DFT results

| Compound | Symmetry | System | Functional | Remark | Result |
|---|---|---|---|---|---|
| Tl2PdAs4Se6S2 | P-1 | - | r2SCAN+rVV10 | - | largest principal value of the r2SCAN BTE lattice thermal conductivity tensor at 300 K 0.45 W/mK |
| Mo4Ga3Al17 | P321 | - | phonons alone in PBEsol, at 300 K | - | electron MFP at 300 K 18.7 nm |
| CaYSe2 | P4/mmm | - | r2SCAN meta-GGA | - | formation energy -2.15 eV atom⁻¹ |
| TlBi | P21/m | (010) surface | r2SCAN meta-GGA | - | work function φ 3.79 eV |
| CsNaCaI3Br | Pnma | - | DD-RSH-CAM with spin-orbit coupling | - | calculated DD-RSH-CAM minimum direct gap minus fundamental gap 0.00 eV |
| Th2GeO6 | Ccce | - | G0W0 with spin-orbit coupling | - | calculated E_gap 6.73 eV |
| LuMgCrO4 | Imma | temperature: 300 | Boltzmann equation in r2SCAN | - | mean relative phonon linewidth at 300 K (BTE, r2SCAN) 1.12 %; ratio of coherence conductivity κ_c to total lattice thermal conductivity κ_L at 300 K (BTE with the r2SCAN functional) 1.58 % |
| Lu2ZrN3 | I4/mmm | - | r2SCAN meta-GGA | - | volume 12.7 Å³/atom |
| SrCaO2 | P4/mmm | - | r2SCAN meta-GGA | - | aa component of the lattice thermal conductivity tensor at 300 K (BTE with r2SCAN force constants) 7.02 W/mK; κ_L along b at 300 K (r2SCAN, phonon BTE) 7.02 W/mK; κ_L,c(300 K) from DFT (r2SCAN) + phonon BTE 6.26 W/mK; thermal-conductivity-weighted median phonon mean free path at 300 K from r2SCAN BTE calculations 30.6 nm; isotopically pure average lattice thermal conductivity at 300 K (r2SCAN, BTE) 6.80 W/mK; four-phonon contribution to the total scattering rate of heat-carrying phonons at 300 K (BTE, r2SCAN) 16.0 % |
| Pb8MnTi7O24 | P4mm | - | r2SCAN meta-GGA | - | shear modulus of elasticity 45 GPa; modulus of elasticity in tension 112 GPa |
| tantalum diarsenide(111) surface | C2/m | - | r2SCAN+rVV10 | - | surface energy σ 1.63 J m-2 |
| MgCd7Te16 | P-1 | - | strained cells' stresses (r2SCAN+rVV10) | - | longitudinal modulus C_L as entered in AMSET 71 GPa |
| V5MoN6(10-11) surface | P-62m | - | r2SCAN meta-GGA | - | surface energy σ 3.27 J m-2 |
| dibismuth tetroxide | P6_3/mmc | pH: 7 | a Pourbaix diagram (r2SCAN, with tabulated energies of ions and oxides) | - | energy above the Pourbaix hull at pH = 7 and E = 1.23 V 0.38 eV atom⁻¹; fraction of non-O, non-H atoms dissolved or released as gas at pH 7 and 1.23 V 0.00 %; volume of oxygen-bearing solid decomposition products relative to the original volume at 1.23 V and pH 7 0.4 |
| cesium orthophosphate | Pnma | - | DD-r2SCANH with spin-orbit coupling | - | DD-r²SCANH direct–fundamental gap difference E_g,dir − E_g 0.00 eV |
| FeZn3 | P6_3/mmc | double counting: fixed, bands: r2scan, kelvin: 600 | r2SCAN+DMFT at 600 K with a fixed double counting, paramagnetic, with an assumed rate for phonons | - | ρ_DMFT(600 K) 116 μΩ-cm |
| KYHf2N4 | R-3m | - | r2SCAN meta-GGA | - | ρ 7.98 g/cm³; signed distance to the hull of all other phases (positive above) 4 meV atom⁻¹; atomisation energy per atom 6.30 eV atom⁻¹ |
| Sc2Ni6Ga | C2/m | - | Meep, on r2SCAN | - | WGP extinction ratio at 193 nm 11.3 dB; wire grid polarizer transmission (193 nm) 25 % |
| ScZr3Te4 | P-3m1 | - | r2SCAN+rVV10 | - | formation energy -1.06 eV atom⁻¹ |
| Rb6Si8O19 | C2 | - | HSE06 hybrid DFT | - | calculated direct gap E_g^dir 5.32 eV; calculated band gap including spin-orbit coupling 5.31 eV |
| Zn2HfTiN4 | Pc | - | r2SCAN meta-GGA | - | calculated direct gap E_g^dir 1.90 eV |
| Cu3ScSe3 | R-3 | temperature: 300, bands: hse06, carriers: electrons, doping: 19 | AMSET without the carriers' screening of phonons (r2SCAN's bands fitted to HSE06's, with spin-orbit coupling) | - | thermoelectric power from AMSET for 10¹⁹ electrons/cm³ at 300 K -391 uV/K; maximum n-type power factor at 300 K (AMSET) 13.2 μW/(cm K²); peak n-type thermoelectric power factor S²σ at 300 K along the most favorable axis, from AMSET 13.5 μW/(cm K²); n-type power factor anisotropy at 300 K (AMSET, best-axis peak over worst-axis value at the same doping) 1.0; maximum n-type thermoelectric figure of merit at 300 K for an assumed κ_L 0.33 |
| Cd3SiAs6 | Pnn2 | - | Meep, on r2SCAN+rVV10 with the gap of HSE06 | - | WGP extinction ratio at 365 nm 28.2 dB; wire grid polarizer transmission (365 nm) 66 % |
| Ba4Bi2O | I4mm | (110) surface | r2SCAN+rVV10 | - | surface energy σ 0.58 J m-2 |
| Zn2AlSbS2 | Cmc21 | - | r2SCAN meta-GGA | - | volume 22.5 Å³/atom |
| Zn10Ni3O16(001) surface | C2/m | no spin | r2SCAN+U | may be polar | surface energy σ 1.43 J m-2 |
| 3R-copper scandium oxide | - | wavelength: 193 | HSE06 with independent particles | - | α at 193 nm based on the HSE06 electronic structure 52.10 per μm; independent-particle optical dielectric constant from the HSE06 band structure 4.35; HSE06 Abbe number 16.0 |
| DyMgB4 | Cmmm | - | r2SCAN meta-GGA | - | shear modulus of elasticity 153 GPa; modulus of elasticity in tension 350 GPa |
| Bi3Rh3O11 | P-3m1 | - | r2SCAN meta-GGA | - | volume 12.2 Å³/atom |
| TmS | Fm-3m | - | r2SCAN meta-GGA | - | shear modulus of elasticity 52 GPa; modulus of elasticity in tension 134 GPa |
| ZnBe3Te4 | P-43m | (210) surface | r2SCAN meta-GGA | - | surface energy σ 0.55 J m-2 |
| Cu3Ta7O19(010) surface | P-1 | - | r2SCAN+U | - | surface energy σ 1.16 J m-2 |